First-principles data

YNiAl$_2$ (Cmcm), r2SCAN-optimized structure by RPA → formation energy per atom -0.67 eV/atom
SiP$_2$O$_7$ (Pa$\bar{3}$) by DFT-PBE → formation energy per atom -2.24 eV/atom
hexagonal GeO$_2$ by DFT-PBEsol → formation energy per atom -1.66 eV/atom [experiment: formation enthalpy = -550 kJ/mol (298 K, thermochemical tables)]
Ba2Cu3O4Cl2 (I4/mmm) by optB86b-vdW → formation energy per atom -1.69 eV/atom